DFT results

CoPtNi6Si4 (Pm)
functional: MACE-MPA-0 (machine-learned potential)
remark: without LO-TO splitting
ω_max(Γ): 370 cm⁻¹

NbRuCoAl (P4mm), +2% uniaxial strain along [001], other dimensions held
functional: SevenNet-0 (machine-learned potential)
remark: doubtful: it relaxed to a cell whose proportions differ from the given one's by over 8%; without LO-TO splitting
ω_max(Γ): 290 cm⁻¹

alpha-titanium (P6_3/mmc, hexagonal), +2.4% equibiaxial strain in (0001), other strain components zero
functional: GFN1-xTB (tight binding)
remark: without LO-TO splitting
ω_max(Γ): 292 cm⁻¹

Al2Cu (P-3m1, trigonal)
functional: EAM (force field)
remark: doubtful: it relaxed to a cell whose proportions differ from the given one's by over 8%; without LO-TO splitting
ω_max(Γ): 277 cm⁻¹

Al2AsBi (R3m), on the lattice of Al2AsSb
functional: PET-OMAD-S (machine-learned potential)
remark: without LO-TO splitting
ω_max(Γ): 360 cm⁻¹

GaB3N2P2 (Pmm2, orthorhombic)
functional: PBE+D3(BJ)
remark: without LO-TO splitting
ω_max(Γ): 1414 cm⁻¹

ordered AlAs0.5Sb0.5 (R3m, rhombohedral), +1% biaxial strain parallel to (11-20)
functional: PBE
remark: without LO-TO splitting
ω_max(Γ): 339 cm⁻¹

LuAl3O6 (R3, rhombohedral)
functional: PBEsol
remark: without LO-TO splitting
ω_max(Γ): 731 cm⁻¹

strontium titanate (SrTiO3) (P4mm, tetragonal), +1.6% biaxial strain parallel to (001)
functional: PBE
remark: doubtful: the cell's symmetry or starting geometry may have kept it from a lower structure; without LO-TO splitting
ω_max(Γ): 515 cm⁻¹
experiment: unstrained SrTiO3 (cubic perovskite, Pm-3m): highest zone-centre phonon = 546.1 cm⁻¹ (single crystal, 300 K, FTIR reflectivity)

cupric oxide (CuO) (P4_2/mmc, tetragonal)
functional: MACE-MPA-0 (machine-learned potential)
remark: without LO-TO splitting
ω_max(Γ): 459 cm⁻¹
experiment: CuO (monoclinic (tenorite), C2/c): highest zone-centre phonon = 625 cm⁻¹ (powder, 300 K, Raman spectroscopy)

ScRh3C (Pm-3m), on the lattice of ErRh3C
functional: PBEsol
remark: without LO-TO splitting
ω_max(Γ): 374 cm⁻¹

HfZrN2 (P-6m2)
functional: PBEsol
remark: without LO-TO splitting
ω_max(Γ): 656 cm⁻¹